We ran DFT-PBEsol on the monoclinic scandium vanadate (010) surface [P2/c, No. 13] (t_film = 5.2 Å) and found that its calculated band gap is 2.83 eV. As measured, bulk ScVO4 (I41/amd) has an optical gap of 3.49 eV (77 K, lowest band of the luminescence excitation spectrum).
When the orthorhombic Au₂AgIn₂ (010) surface [Pmmn, No. 59] (t_film = 9.3 Å) is calculated with DFT-HSE06, the calculated band gap is 0.00 eV.
When the orthorhombic SnGe₂Se₂Te (110) surface [Cmc2₁, No. 36] (t_film = 17.1 Å) is calculated with DFT-r2SCAN, the calculated band gap is 0.92 eV.
We ran DFT-HSE06 on the (11-20) surface of Co3PdNi [R3m] (6.4 Å film) and found that its calculated band gap is 0.00 eV.
When NbW3Mo2 [Imma] is calculated with r²SCAN+SOC, the calculated band gap is 0.00 eV.
When the (100) surface of BaAuIn2Ge [I4mm] (7.0 Å film) is calculated with HSEsol, the calculated band gap is 0.00 eV.
We ran DFT-HSE06 on the tetragonal PdSn₄ (101) surface [P4/nbm, No. 125] (t_film = 8.5 Å) and found that its calculated band gap is 0.00 eV.
We ran TASK on the (001) surface of Pb4SSe3 [P21/m] (12.1 Å film) and found that its calculated band gap is 2.15 eV.